Calculated properties

rhombohedral Zr2Ti2Mo3N7 (R3m)
functional: PET-OMat-S (machine-learned potential)
volume: 10.5 Å³/atom

Fe3Ni (Immm)
functional: LDA
calculated band gap: 0.00 eV

D019 Fe3Ge (P63/mmc), magnetic configuration: parallel
functional: mBEEF
total magnetic moment per atom: 1.80 μ_B/atom
lab value: Fe3Ge (hexagonal DO19, P63/mmc): saturation moment per atom 1.637 μB (5 K, VSM magnetometry)

orthorhombic Ru3Pt (Imm2)
functional: vdW-DF3-opt1
density of states within about 0.2 eV of the Fermi energy: 1.088 states/eV per atom
average Fermi velocity: 3.883 10⁵ m/s